When CuGaS2 (I-42d) is measured, the bulk modulus is 94 GPa (chalcopyrite).
Q: What does revPBE give for chalcopyrite copper gallium disulfide?
A: The incompressibility is 69 GPa.

When TiNiSn (F-43m) is measured, the bulk modulus is 124.9 GPa.
Task: estimate the BEEF-vdW result for half-Heusler titanium nickel tin in F-43m.
Answer: incompressibility 119 GPa

As measured, Be2SiO4 (R-3) has a bulk modulus of 201 GPa (phenakite, high-pressure diffraction).
Task: estimate the HSEsol result for phenakite (beryllium silicate).
Answer: incompressibility 196 GPa

Measurements on AgI (P63mc) find a bulk modulus of 24 GPa (β).
Q: What does DFT-LDA give for β-AgI in P63mc?
A: The incompressibility is 41 GPa.

Task: estimate the r2SCAN, Reuss's bound at 300 K result for Al2SiO4(OH)2 in Pnma.
Answer: incompressibility 156 GPa

Task: estimate the vdW-DF-cx result for orthorhombic lithium metagermanate in Cmc21.
Answer: incompressibility 71 GPa

Experiment gives Ti2O3 (R-3c) a bulk modulus of 206 GPa (powder, synchrotron X-ray diffraction in a diamond anvil cell).
Q: What does r2SCAN meta-GGA give for alpha-titanium sesquioxide?
A: The incompressibility is 231 GPa.

As measured, Cs2AgBiBr6 (Fm-3m) has a bulk modulus of 27.3 GPa.
Q: What does PBE+D3 give for cubic CABB in Fm-3m?
A: The incompressibility is 24 GPa.

Measurements on Ba2YCu4O8 (Cmmm) find a bulk modulus of 118 GPa (powder, neutron diffraction).
Task: estimate the r2SCAN+rVV10, Reuss's bound, as under hydrostatic pressure result for Ba2YCu4O8 in Cmmm.
Answer: incompressibility 119 GPa

In experiments on ReB2 (P63/mmc), the bulk modulus is 383 GPa (hexagonal ReB2 type, 295 K, resonant ultrasound spectroscopy).
Task: estimate the vdW-DF3-opt2 result for hexagonal ReB2 in P63/mmc.
Answer: incompressibility 345 GPa

In experiments on SrCl2 (Fm-3m), the bulk modulus is 36.81 GPa (fluorite, 298 K, adiabatic, from single-crystal constants, Brillouin scattering elastic constants).
Q: What does revPBE+D3 give for cubic strontium chloride?
A: The incompressibility is 34 GPa.

As measured, ZrO2 (P21/c) has a bulk modulus of 210 GPa (ZrO2 type, 7-coordinated).
Task: estimate the BLYP result for m-zirconium dioxide.
Answer: incompressibility 180 GPa

Task: estimate the HSE06, Reuss's bound, as under hydrostatic pressure result for zircon-type terbium orthophosphate.
Answer: incompressibility 141 GPa

Experiment gives FeTiO3 (R-3) a bulk modulus of 177 GPa (ilmenite, single crystal, isothermal, K' assumed 4, diamond anvil cell XRD).
Task: estimate the MS2 result for ilmenite FeTiO3 in R-3.
Answer: incompressibility 230 GPa

Q: What does DFT (PBE) give for MnP-type cobalt monophosphide?
A: The incompressibility is 196 GPa.

In experiments on Ti2InC (P63/mmc), the bulk modulus is 148 GPa (MAX phase).
Task: estimate the PET-OMat, Reuss's bound at 300 K, on a structure that the potential relaxed and DFT didn't result for Ti2InC MAX phase.
Answer: incompressibility 119 GPa